DSH run on trigonal TiSiC₂ [P3m1], at 12 GPa finished: theoretical band gap E_g = 1.9 eV
r2SCAN run on B20 NiSi [P213] finished: theoretical band gap E_g = 0.0 eV; vs measured: NiSi (Pnma): band gap = 0 eV (metallic, no gap)
HSE06 run on trigonal ordered Cd₀.₈₇₅Hg₀.₁₂₅S [P3m1] finished: theoretical band gap E_g = 1.7 eV
SCAN+rVV10 run on chalcopyrite CdGeP₂, +1% biaxial strain in the (001) plane finished: theoretical band gap E_g = 1.1 eV; vs measured: unstrained CdGeP2 (I-42d): band gap = 1.8 eV
HSE06 run on triclinic Hg₂MnZnS₂Se₂ [P1], -1.5% biaxial strain in the (001) plane finished: theoretical band gap E_g = 1.4 eV
LDA run on orthorhombic NbVO₅ [Ama2], +3.6% biaxial strain in the (001) plane finished: theoretical band gap E_g = 2.0 eV
HSE06 run on monoclinic Mg₄S₂SeTe [Cm] finished: theoretical band gap E_g = 2.8 eV
HSE06 run on hexagonal AgGeSb [P6₃mc] finished: theoretical band gap E_g = 0.0 eV
r2SCAN run on rhombohedral YGaCO [R3̄m], -3% uniaxial strain along [1-100] finished: theoretical band gap E_g = 0.9 eV
HSE12 run on MoPt2-type WPt₂, +3% biaxial strain in the (001) plane, other dimensions held finished: theoretical band gap E_g = 0.0 eV
HSE06 run on Cd5HgTe6 [P31m] finished: theoretical band gap E_g = 1.3 eV
HSE06+D3(BJ) run on trigonal TaZr₂S₅Se [P3m1] finished: theoretical band gap E_g = 0.0 eV